CsScS2 in R3m; HSE06 hybrid DFT; cell volume per atom: 26 Å3/atom
Hf4CuGeC2 in P-6m2; r2SCAN meta-GGA; cell volume per atom: 16 Å3/atom
Ru2PtGa4 in I4/mmm; AM05; DOS within ~0.2 eV of EF: 0.444 states/eV per atom
ordered Sn0.625Si0.375 in Cm; revPBE0; cell volume per atom: 29 Å3/atom
HfSSe in C2/m; RPA@r²SCAN; enthalpy of formation: -1.6 eV atom⁻¹
Ta3Cr in P4/mmm; r2SCAN meta-GGA (remark: doubtful: a missing or small moment may come from starting with too little spin, or none); DOS within ~0.2 eV of EF: 1.255 states/eV per atom; avg. Fermi velocity vF: 4.705 10⁵ m/s
Nb2Si3C5 in P3m1; PBEsol+DMFT; theoretical E_gap: 0.0 eV
HgZn3STe3 in R3m; OFR2; enthalpy of formation: -0.4 eV atom⁻¹
MoNiSn in P6_3/mmc; PET-OMat-S (machine-learned potential); cell volume per atom: 16 Å3/atom
VF5 in Cc, at p = 1.5 GPa; HSE06+D3(BJ); theoretical E_gap: 5.4 eV
MnRh2Al3 in P4/mmm, ε_biax = -0.75% in the (001) plane; r2SCAN meta-GGA; net magnetic moment μ: 0.4 μB per atom
TaCo2Al in Fm-3m, -1.5% biaxial strain in the (001) plane; GGA-PBEsol; net magnetic moment μ: 0.5 μB per atom [expt.: unstrained TaCo2Al (Fm-3m): saturation moment per atom = 0.375 μB]
ordered GaP0.875As0.125 in F-43m; r2SCAN meta-GGA (remark: without LO-TO splitting); highest Γ-point phonon frequency: 369 cm⁻¹
CsSrCO3F in P-6m2, ε_biax = +0.75% in the (11-20) plane; DD-RSH-CAM; theoretical E_gap: 9.1 eV
CaCo2SiSb in I4mm; r2SCAN meta-GGA; DOS within ~0.2 eV of EF: 0.539 states/eV per atom
Mg3Sc4Ru in P4/mmm; GGA-PBEsol; enthalpy of formation: -0.2 eV atom⁻¹
Nb4CN3 in Amm2; GGA-PBEsol; θD from elastic constants: 739.5 K
Rb2InBiI6 in R-3; r2SCAN meta-GGA (remark: doubtful); orientationally averaged electronic relative permittivity εr,∞: 5.663; directionally averaged long-wavelength refractive index: 2.380
CaLiPb in I4/mmm; HSE06 hybrid DFT (remark: without LO-TO splitting); highest Γ-point phonon frequency: 347 cm⁻¹
CaIrRh in Imma; HSE06 hybrid DFT; bulk modulus B: 158 GPa
WB4 in P6_3/mmc; SCAN (remark: doubtful: it includes the strain energy of another functional's geometry); enthalpy of formation: -0.2 eV atom⁻¹
LuCuSi in P63mc, +2% biaxial strain in the (0001) plane; HSE06 hybrid DFT; softest optical mode frequency at q = 0 (negative if unstable): 98.55 cm⁻¹
Si in Ia-3; r2SCAN meta-GGA; cell volume per atom: 18 Å3/atom [expt.: volume = 18.26 Å³/atom (diffraction)]
ScSb in P6_3/mmc, at p = 1 GPa; r2SCAN meta-GGA; ΔV/V0: -1.391 %